First-principles data

| Formula | Symmetry | Case | Method | Remark | Result | lab value |
|---|---|---|---|---|---|---|
| zinc-blende BP | F-43m | - | LDA | - | calculated minimum vertical band gap 3.413 eV | BP (F-43m): smallest direct gap 4.25 eV (film, photo- and electroreflectance) |
| tetragonal ordered SnS0.5Se0.5 | P4/mmm | at the lattice parameters of Pb2SSe | PET-OMAD-S (machine-learned potential) | - | c44 12.94 GPa | - |
| rhombohedral tungsten telluride | R3m | - | GW (G0W0@PBE) | - | calculated minimum vertical band gap 1.328 eV | - |
| trigonal RuIrCo | P3m1 | 6 GPa | PBEsol | - | total magnetic moment per atom 0.00 μB/atom | - |
| cubic LuGa3 | Pm-3m | - | PET-OMAD-S (machine-learned potential) | - | bulk modulus B 71 GPa | - |
| hexagonal lanthanum(III) oxide | P-3m1 | ε_[1-100] = +0.75%, uniaxial | LDA | - | atomic volume 15.8 A^3/atom | unstrained La2O3 (Ia-3): volume 18.62 Å³/atom (diffraction) |
| cubic WMn2Sn | Fm-3m | - | PET-MAD-S 1.6 (machine-learned potential) | - | atomic volume 13.8 A^3/atom | volume 15.75 Å³/atom (diffraction) |
| orthorhombic ordered In0.2Ga0.4Al0.4P | Imm2 | biaxial ε∥ = -1.2%, (010) plane | GFN1-xTB (tight binding) | - | elastic strain energy 2.845 meV per atom; direction-averaged in-plane stress σip (positive for tension) -1.698 GPa | - |
| rutile titania | - | 5 GPa | GFN1-xTB (tight binding) | - | atomic volume 9.0 A^3/atom | TiO2 (P42/mnm) at ambient pressure: volume 10.39 Å³/atom (300 K, diffraction) |
| KPb2PCl2 | P-6m2 | - | GW (G0W0@LDA) | - | calculated band gap 0.84 eV | - |
| monoclinic Bi2SbGaTe6 | Cm | +1.5% (100) biaxial strain, out-of-plane dimension fixed | rev-vdW-DF2 | doubtful | density of states within about 0.2 eV of the Fermi energy 0.126 states/eV per atom | - |
| monoclinic ordered Mg0.5Cd0.25Zn0.25O | C2/m | - | PBE | - | calculated minimum vertical band gap 1.429 eV | - |
| HfZr3S8 | C2/c | - | PBEsol | - | direction-averaged hole mass mh (harmonic mean) 0.306 m0 | - |
| trigonal PdFe2 | P-3m1 | - | r²SCAN | doubtful: it includes the strain energy of another functional's geometry | ΔHf 0.01 eV per atom | - |
| BiInTe3 | - | 2D sheet | SCAN | - | calculated band gap 0.62 eV | - |
| orthorhombic GeZrO3 | Amm2 | 1.5 GPa | PBE | - | atomic volume 14.3 A^3/atom | - |
| orthorhombic ordered SnHf0.5Ti0.5O3 | Amm2 | - | LAK | - | atomic volume 13.9 A^3/atom | - |
| Ta4WTi2C7 | Cm | -1.6% biaxial strain in the (001) plane | LAK | doubtful: the average over energy may be far from the value at the Fermi level itself, and can even change the other way | density of states within about 0.4 eV of the Fermi energy 0.288 states/eV per atom | - |
| MgZnO2 | R3m | - | PBEsol | - | direction-averaged hole mass mh (harmonic mean) 0.780 m0 | - |
| monoclinic B6N5As | Cm | 12 GPa | PBEsol | - | atomic volume 6.8 A^3/atom | - |
| tetragonal ordered InAs0.5Sb0.5 | P-4m2 | biaxial ε∥ = -1.5%, (100) plane | SCAN | - | calculated band gap 0.00 eV | InAs0.5Sb0.5 (alloy, zinc blende, F-43m): band gap 0.11 eV (film, 5 K, magneto-infrared transmission) |
| 4H-SiC | P63mc | +2% biaxial strain in the (0001) plane, other dimensions held | PBE | doubtful: the result may have an error that comes from the set-up or the analysis | effective mass of electrons 0.35 m0 | unstrained SiC (4H, P63mc): electron mass 0.36 m_e (300 K) |
| SnSb2Te4 | - | 2D sheet | GLLB-SC | - | calculated minimum vertical band gap 1.117 eV | - |
| C49-titanium disilicide | - | under uniaxial strain of +1.5% in the [010] direction, other dimensions fixed | PBEsol | - | density of states within about 0.2 eV of the Fermi energy 0.265 states/eV per atom; elastic strain energy 1.779 meV per atom; applied uniaxial stress (σ > 0 for tension) 3.003 GPa | - |
| 10H-zinc(II) sulfide | - | under uniaxial strain of +2.4% in the [0001] direction, other dimensions fixed | r²SCAN | - | calculated minimum vertical band gap 2.415 eV | unstrained ZnS (zincblende, F-43m): band gap 3.85 eV (19 K, measured value quoted from literature) |
| Heusler TiCo2Sn | - | - | r²SCAN | - | atomic volume 13.9 A^3/atom | volume 13.91 Å³/atom (diffraction) |
| orthorhombic ordered Sn0.25Ge0.5Si0.25O2 | Imm2 | biaxial ε∥ = -1.5%, (100) plane | rigid-ion Morse (force field) | - | atomic volume 9.6 A^3/atom | - |
| trigonal In8N5P3 | P3m1 | biaxial ε∥ = -1.5%, (0001) plane | PET-OMat-S+D3(BJ) (machine-learned potential) | - | elastic strain energy 3.946 meV per atom; direction-averaged in-plane stress σip (positive for tension) -2.256 GPa | - |
| trigonal Na2CuCl3 | P-3m1 | 6 GPa | WC | - | atomic volume 17.5 A^3/atom | - |
| cubic Li2ErIn | Fm-3m | - | PBE | - | total magnetic moment per atom 0.65 μB/atom | - |
| Cu2AgIn | F-43m | - | vdW-DF-C09 | - | density of states within about 0.2 eV of the Fermi energy 0.260 states/eV per atom; mean Fermi speed 13.07 10⁵ m/s; VRH shear modulus G 20.22 GPa; aggregate Young's modulus Y (VRH) 57.71 GPa; c11 134.1 GPa; c12 130.3 GPa | - |
| trigonal MgZn2Se3 | P3m1 | - | PBEsol | - | effective mass of electrons 0.11 m0 | - |